Q: What does DFT (r2SCAN) give for La2BrCl2 (space group C2/m)?
A: The volume is 34.0 Å³ per atom.

Task: estimate the hybrid DFT (HSE06) result for magnesium metaborate (space group I4̄, No. 82).
Answer: volume 8.2 Å³ per atom

Task: estimate the optB86b-vdW result for LiSnN (space group P6₃mc, No. 186).
Answer: volume 15.1 Å³ per atom

Q: What does DFT (PBE) give for CsSm₂CuSe₄ (space group Cmcm, No. 63)?
A: The volume is 28.8 Å³ per atom.
Measurements on it find a volume of 27.88 Å³/atom (diffraction).

Q: What does r2SCAN0 give for elpasolite K₂NaScF₆?
A: The volume is 14.8 Å³ per atom.
In experiments on K2NaScF6 (Fm-3m), the volume is 15.20 Å³/atom (diffraction).

Task: estimate the DFT (r2SCAN) result for Co₃Ni₂Rh (space group P6̄2m, No. 189).
Answer: volume 11.3 Å³ per atom

Q: What does r2SCANh give for ordered Hf₀.₅Zr₀.₅O₂ (space group P4̄m2, No. 115)?
A: The volume is 11.1 Å³ per atom.

Q: What does DFT (r2SCAN) give for Na₂GeTeO₆ (space group Fm3̄m, No. 225)?
A: The volume is 10.7 Å³ per atom.
As measured, Na2GeTeO6 (P-31c) has a volume of 11.96 Å³/atom (diffraction).